Computed values

| Compound | Symmetry | Theory | Average volume per atom [Å3/atom] | measured |
|---|---|---|---|---|
| Bi2O3 | P-3m1 | DFT-PBEsol | 15 | Bi2O3 (P-421c): volume = 16.88 Å³/atom (diffraction) |
| InGaNSb | R3m, No. 160 | PET-OMat-S (machine-learned potential) | 22 | - |